Simulation summary

hybrid DFT (HSE06) predicts that trigonal AlLiSb [P-3m1] has a theoretical band gap of 0.5 eV.
hybrid DFT (HSE06) predicts that monoclinic O4SbTa [Cc] has a theoretical band gap of 3.8 eV. Experiment gives O4SbTa (Pna21) a band gap of 3.7 eV (powder, diffuse reflectance).
DD-r2SCANH with spin-orbit coupling gives tetragonal IPZn2 [I-42d] a theoretical band gap of 3.2 eV.
hybrid DFT (HSE06) gives orthorhombic I2Si [Pnma] a theoretical band gap of 1.7 eV.
hybrid DFT (HSE06) gives tetragonal BiNaSe2 [I41/amd] a theoretical band gap of 0.9 eV.
DFT (r2SCAN) predicts that hexagonal HgMg2Zn3 [P63/mmc] has a theoretical band gap of 0.0 eV.
hybrid DFT (HSE06) gives trigonal BaLi2O8W2 [P-3] a theoretical band gap of 6.8 eV.
hybrid DFT (HSE06) predicts that trigonal CaMgP2Zn [P3m1] has a theoretical band gap of 1.9 eV.
hybrid DFT (HSE06) predicts that SmVO4 [I41/a] (remark: 4f levels left out) has a theoretical band gap of 4.5 eV.
hybrid DFT (HSE06) gives hexagonal CuTe2Y [P63mc] a theoretical band gap of 1.1 eV. In experiments on CuTe2Y (low-temperature trigonal, P-3m1), the band gap is 0.6 eV (ceramic).
GW (G0W0 from r2SCAN) gives monoclinic Ba2F4O3W [Cc] a theoretical band gap of 6.3 eV.
hybrid DFT (HSE06) gives triclinic BaBr6O2U [P1] a theoretical band gap of 2.8 eV.
hybrid DFT (HSE06) predicts that orthorhombic MgO4Se [Cmcm] has a theoretical band gap of 5.3 eV.
DD-r2SCANH with spin-orbit coupling predicts that ZnBeSe2 [Cm] has a theoretical band gap of 3.8 eV.
r2SCAN+rVV10 predicts that orthorhombic CaCs2GeI6 [Amm2] has a theoretical band gap of 1.7 eV.
hybrid DFT (HSE06) predicts that tetragonal Cl5Pb2Rb [I4/mcm] has a theoretical band gap of 4.7 eV. When Cl5Pb2Rb (monoclinic, P21/c) is measured, the band gap is 4.83 eV.
DFT (r2SCAN) gives trigonal KLiNa2O8S2 [P-3] a theoretical band gap of 6.6 eV.
DFT (r2SCAN) predicts that NaTaO2F2 [Pnc2] has a theoretical band gap of 4.0 eV.
hybrid DFT (HSE06) gives cubic perovskite H3LiSr a theoretical band gap of 2.8 eV.
DFT (r2SCAN) gives cubic HfMgOs2 [Fm-3m] a theoretical band gap of 0.0 eV.
G0W0 with spin-orbit coupling gives monoclinic CsSiTe3 [Cc] a theoretical band gap of 2.1 eV.
hybrid DFT (HSE06) gives rhombohedral Ge2HfO6 [R3] a theoretical band gap of 6.1 eV.
hybrid DFT (HSE06) predicts that trigonal LiO5PZr3 [P3m1] has a theoretical band gap of 1.5 eV.
hybrid DFT (HSE06) gives orthorhombic AgAsS [Pnma] a theoretical band gap of 0.6 eV.
G0W0 with spin-orbit coupling predicts that NaScSe2 [R-3m] has a theoretical band gap of 2.7 eV.
optB86b-vdW gives monoclinic Br4HgPb [C2/m] a theoretical band gap of 1.5 eV.
GW (G0W0 from r2SCAN) gives trigonal Ca2Cl3NNa2 [P-3m1] a theoretical band gap of 4.1 eV.
r2SCAN+rVV10 gives hexagonal CsO2Y [P63/mmc] a theoretical band gap of 3.3 eV.
GW (G0W0 from r2SCAN) predicts that monoclinic Ti2O4·3H2O [C2] (start: r²SCAN) has a theoretical band gap of 5.2 eV.
hybrid DFT (HSE06) predicts that trigonal BrClPd [P3m1] has a theoretical band gap of 2.2 eV.
r2SCAN+rVV10 predicts that rhombohedral Cl2Li5N [R-3m] has a theoretical band gap of 2.5 eV.
DFT (PBEsol) gives cubic Au2ZnZr [Fm-3m] a theoretical band gap of 0.0 eV.